DFT results

Compound  Space group  System  measured  Functional  Remark  Result
SnSiO4  Cmmm, #65  (010)-oriented surface, 6.4 Å thick film  -  PBE0@PBE  -  E_vac − E_CBM 5.20 eV
ScAl2N3  Immm  neutral Sc-on-Al antisite, 30-atom cell, from the pure elements  -  MACE-MPA-0 (machine-learned potential)  -  formation enthalpy -1.23 eV
Ga3P2As  P3m1  (11-20) surface, 7.7 Å film  -  HSE06@PBE  -  E_vac − E_CBM 3.88 eV
Sn2Si4C3Ge3  Cm  -  -  LDA  -  electronic density of states near the Fermi level (within about 0.4 eV) 0.153 states/eV per atom
CdHgS2  P3m1, #156  substitutional arsenic impurity at the sulfur site (next to 1 Cd and 3 Hg), 1-in-18 replacement  -  LDA  doubtful  net μ_spin per cell 0.499 μ_B; largest on-site spin moment 0.072 μ_B
In2SeS  P-6m2, #187  -  -  PBE+D3(BJ)  -  compression modulus 30 GPa
Hf5ZrN6  P-6m2, #187  -  -  PBEsol  -  compression modulus 282 GPa
ScCu2N2Cl  P-6m2, #187  substitutional strontium impurity at the scandium site, 1-in-4 replacement  -  vdW-DF-cx  doubtful: it includes the strain energy of another functional's geometry  substitutional energy 3.50 eV
Pb2SeTe  R-3m, #166  -  PbSe0.5Te0.5 (alloy, Fm-3m): band gap 0.3 eV (300 K, optical gap)  HSE06  -  theoretical energy band gap 1.06 eV
Al5InGa2P2As6  Pm, #6  -  -  PBE  -  volume 23.9 Å³/atom
Ta2NbN3  Cm, #8  substitutional carbon impurity at the nitrogen site (next to 1 Nb and 5 Ta), C doping level: 5.56%  -  PBEsol  doubtful  electronic density of states near the Fermi level (within about 0.4 eV) 0.159 states/eV per atom
β-LiGaO2  -  (100)-oriented surface, 13.5 Å thick film  -  LAK  doubtful: it includes the strain energy of another functional's geometry  surface formation energy 1.56 J/m²
WMoS4  Pm, #6  two-dimensional crystal, thickness 1 layer  -  PBE+D3(BJ)  -  energy of cleavage 0.54 J/m²
HfWN2  P3, #143  neutral tungsten vacancy (site 3 of 3), supercell of 36 atoms  -  r2SCAN  -  electronic density of states near the Fermi level (within about 0.4 eV) 0.213 states/eV per atom
MgO  -  (110)-oriented surface, 8.9 Å thick film  MgO (Fm-3m): ionisation energy 9.1 eV (UPS)  HSE06@PBE  -  ionization potential 5.99 eV
Nb3VSe8  P3m1, #156  -  -  PBE+D3(BJ)  -  length of lattice vector a 3.399 angstrom; unit-cell edge length c 24.32 angstrom
ScAlO3  C2/m  (100) surface, 6.2 Å film  -  rigid-ion Morse (force field)  -  surface formation energy 0.99 J/m²
TaWCN  Cm, #8  -  -  PBE  -  electronic density of states near the Fermi level (within about 0.4 eV) 0.107 states/eV per atom; ΔE_mix vs. Pmm2 TaWN2 and Pmm2 TaWC2 -178.4 meV per atom
PtPdGeSi  Pmc2_1, #26  (010)-oriented surface, 12.3 Å thick film  -  PBE  -  surface formation energy 1.62 J/m²
MoRu2Co  P4/mmm, #123  -  -  PBE  -  electronic density of states near the Fermi level (within about 0.4 eV) 0.911 states/eV per atom
Ti2HfCN2  I4/mmm, #139  -  -  PBE  -  compression modulus 257 GPa
Sc3InN4  Cmmm  neutral In vacancy, 32-atom cell, from the pure elements  -  PBEsol  -  formation enthalpy 4.87 eV
SnSi2Ge3  P3m1, #156  (11-20)-oriented surface, hydrogen-terminated film, 8.1 Å thick  -  PBEsol  -  γ (relative to bulk and molecular H2) 0.231 J/m²
stishovite (SiO2)  -  substitutional phosphorus impurity at the oxygen site, +1% biaxial strain in the (001) plane, 1/16 doping  undoped SiO2 (P42/mnm): optical gap 8.75 eV (single crystal, 290 K, optical absorption threshold)  HSE06@PBE  doubtful  theoretical maximum bandgap in the neighbourhood of the Fermi energy 2.117 eV